Computed values

Formula; Space group; experimental value; Theory; Atomic volume [Å3/atom]
lead monoxide; No. 215; PbO (P4/nmm): volume 19.64 Å³/atom (2 K, diffraction); DFT (r2SCAN); 22